DFT results

delta-alumina trihydrate / DFT-HSE06 / average volume per atom: 6.7 Å³/atom; vs experimental value: Al(OH)3 (P21/c): volume 7.39 Å³/atom (diffraction)
Ca26HgO27 [Fm-3m, cubic] / r²SCAN0 / average volume per atom: 13.7 Å³/atom
Gd6Zn23 [Fm-3m, cubic] / DFT-r2SCAN / average volume per atom: 17.4 Å³/atom
MgAg [Pm-3m, cubic] / DFT (LDA) / average volume per atom: 16.9 Å³/atom; vs experimental value: volume 16.85 Å³/atom (diffraction)
Ba24MnZr5O36 [P-3, trigonal] / DFT-r2SCAN / average volume per atom: 18.2 Å³/atom
Nb7B6C3 [Cmmm, orthorhombic] / DFT-r2SCAN / average volume per atom: 10.6 Å³/atom; vs experimental value: volume 10.53 Å³/atom (diffraction)
α-germanium monotelluride [R3m, rhombohedral] / optB86b-vdW / average volume per atom: 27.4 Å³/atom; vs experimental value: GeTe (Fm-3m): volume 26.81 Å³/atom (diffraction)
PdZn3 [I4/mmm, tetragonal] / DFT-r2SCAN / average volume per atom: 13.9 Å³/atom